| Compound | Symmetry | Case | Functional | Remark | Average volume per atom [A^3/atom] | lab value |
|---|---|---|---|---|---|---|
| hexagonal Sn₂InFe₃ | P6/mmm, No. 191 | - | rev-vdW-DF2 | not the ground state | 17.6 | - |
| orthorhombic TlAgTe | Cmcm, No. 63 | - | PET-OMat-S (machine-learned potential) | doubtful: it relaxed to a cell whose proportions differ from the given one's by over 8% | 31.4 | TlAgTe (Pnma): volume = 27.44 Å³/atom (diffraction) |
| rhombohedral Bi₂HfBa | R3̄m, No. 166 | - | LDA | - | 31.9 | - |
| Na2ScGaS4 | I-4 | - | LDA | - | 23.2 | - |
| trigonal GaInTe₂ | P3m1, No. 156 | ε_biax = +1.2% in the (0001) plane | r²SCAN+D3(BJ) | - | 33.6 | - |
| La4AsPBr4 | C2/m | - | r²SCAN+D3(BJ) | - | 32.0 | - |
| tetragonal Ag₄Zr | I4/m, No. 87 | - | r²SCAN | - | 18.0 | - |
| tetragonal tantalum arsenide | I4₁md, No. 109 | P = 4 GPa | PBEsol | - | 16.7 | - |
| cubic Ru₄ZrMg | F4̄3m, No. 216 | - | HSE06 | - | 15.7 | - |
| hexagonal NiRu₂Mo₃ | P6̄m2, No. 187 | - | r²SCAN | - | 14.1 | - |
| Ca8SnGeP2 | I4/mmm | at 1 GPa | MS-PBEl | - | 30.0 | - |
| AlB2-type magnesium diboride | P6/mmm, No. 191 | +3% strain applied along the [112̄0] axis | mBEEF | - | 9.7 | unstrained MgB2 (P6/mmm): volume = 9.68 Å³/atom (diffraction) |